Task: estimate the r2SCAN+rVV10 result for ordered Cs1.5Rb1.5Sr2NbO6 (C2/m, no. 12).
Answer: volume 17.8 Å^3/atom

Q: What does r2SCAN+rVV10 give for La10C2O3N5 (C2/m, no. 12)?
A: The total magnetic moment per atom is 0.00 μ_B/atom.

In experiments on SnO2 (P42/mnm), the electron affinity is 4.45 eV. In experiments on SnO2 (rutile, P42/mnm), the ionisation energy is 8.5 eV.
Task: estimate the r2SCAN+rVV10 result for the stannic oxide(100) surface (Pnma, no. 62).
Answer: semilocal ionization energy 8.33 eV and semi-local DFT electron affinity (EA) 6.33 eV

Q: What does r2SCAN+rVV10 give for ordered MgTe0.75Se0.25 (R32, no. 155)?
A: The modulus of elasticity in shear is 7 GPa and the tensile modulus is 20 GPa.

Task: estimate the DFT (r2SCAN) result for Mg5InSb4 (P-3m1, no. 164).
Answer: formation energy from the elements -0.39 eV/atom

Q: What does DFT (r2SCAN) give for Zr36OsAu17C18 (P-6m2)?
A: The formation energy from the elements is -0.73 eV/atom.

Q: What does r2SCAN+U give for t-barium tin tetrafluoride?
A: The total magnetic moment per atom is 0.00 μ_B/atom.

Q: What does DFT (r2SCAN) give for iridium(VI) oxide (Im-3, no. 204)?
A: The volumetric mass density is 8.67 g/cm^3, the cohesive energy (E_coh) is 4.44 eV/atom and the Fermi-level density of states is 0.502 per eV per atom.

Q: What does r2SCAN+rVV10 give for Sb2SiO5 (P21/c)?
A: The E_ST (hole) is 0.40 eV and the single-particle level of the hole polaron measured from the VBM is 1.45 eV.

Task: estimate the r2SCAN+D4 result for YGaSe2 (R-3m, no. 166).
Answer: total magnetic moment per atom 0.00 μ_B/atom

Task: estimate the DFT (r2SCAN) result for Mn3Al4 (Immm, no. 71).
Answer: formation energy from the elements -0.18 eV/atom

Task: estimate the r2SCAN+rVV10 result for InBAs2 (I-42d, no. 122).
Answer: modulus of elasticity in shear 57 GPa and tensile modulus 142 GPa

Task: estimate the DFT (r2SCAN) result for Fe4SiAs2 (I4/mcm, no. 140).
Answer: calculated VBM–CBM gap 0.00 eV

Q: What does r2SCAN+rVV10 give for Cs3NaAu (Cmcm)?
A: The volume is 65.2 Å^3/atom.

Task: estimate the DFT (r2SCAN) result for YNiGe (Imm2, no. 44).
Answer: modulus of elasticity in shear 47 GPa and tensile modulus 121 GPa

Q: What does DFT (r2SCAN) give for Ti2Ni3Pd3 (P63/mmc)?
A: The total magnetic moment per atom is 0.00 μ_B/atom.

Q: What does r2SCAN+rVV10 give for Ir2SiTe3 (P21, no. 4)?
A: The formation energy from the elements is -0.39 eV/atom.

Task: estimate the DFT (PBEsol) result for CeZr3C2N2 (P21/m).
Answer: volume 13.2 Å^3/atom

Task: estimate the r2SCAN+rVV10 result for Rb2RuBr6 (Fm-3m, no. 225).
Answer: volume 30.7 Å^3/atom

Q: What does hybrid DFT (HSE06) give for Zn6As3Br2Cl (I212121, no. 24)?
A: The calculated VBM–CBM gap is 2.21 eV.

Task: estimate the DFT (r2SCAN) result for Ra2PtAu2 (Cmcm, no. 63).
Answer: volumetric mass density 11.20 g/cm^3, formation energy with respect to competing phases 36 meV atom⁻¹, cohesive energy (E_coh) 3.81 eV/atom and Fermi-level density of states 0.27 per eV per atom

Task: estimate the r2SCAN+rVV10 result for PdIn2O4 (Immm, no. 71).
Answer: modulus of elasticity in shear 36 GPa and tensile modulus 101 GPa

Task: estimate the DFT (r2SCAN) result for BaIrAs3 (I4mm, no. 107).
Answer: formation energy from the elements -0.67 eV/atom

Task: estimate the DFT (r2SCAN) result for SrSc7As4S4 (Cmmm, no. 65).
Answer: formation energy from the elements -1.89 eV/atom